Simulation summary

r²SCAN run on PbLu2S4 [Pnma, no. 62] finished: mean atomic volume = 23.9 Å³/atom
r²SCAN+rVV10 run on NbSe3 [P21/m, no. 11] finished: mean atomic volume = 21.8 Å³/atom; vs expt.: volume = 21.24 Å³/atom (diffraction)
r²SCAN+rVV10 run on Ba2PtGeBN [Imm2, no. 44] finished: mean atomic volume = 23.7 Å³/atom
r²SCAN+rVV10 run on LiBiSe2 [R-3m, no. 166] finished: mean atomic volume = 23.9 Å³/atom
PBE0 run on SrCdB2O5 [C2/c, no. 15] finished: mean atomic volume = 12.0 Å³/atom; vs expt.: volume = 11.88 Å³/atom (296 K, diffraction)
r²SCAN run on Ni2IrGa3 [P-3m1, no. 164] finished: mean atomic volume = 12.7 Å³/atom
r²SCAN run on AgCd2As6 [I212121, no. 24] finished: mean atomic volume = 24.9 Å³/atom
r²SCAN run on MgPdAu6 [Fmmm, no. 69] finished: mean atomic volume = 17.1 Å³/atom
r²SCAN run on VO2(M1) [P21/c, no. 14], no spin finished: mean atomic volume = 9.7 Å³/atom; vs expt.: VO2 (P21/c): volume = 9.79 Å³/atom (diffraction)
r²SCAN run on Cs2La4IrSi11 [P-6m2] finished: mean atomic volume = 24.5 Å³/atom
r²SCAN run on Cu2TiO3 [Cm, no. 8] finished: mean atomic volume = 11.6 Å³/atom
r²SCAN+rVV10 run on SrY6ThON7 [P4/mmm, no. 123] finished: mean atomic volume = 15.2 Å³/atom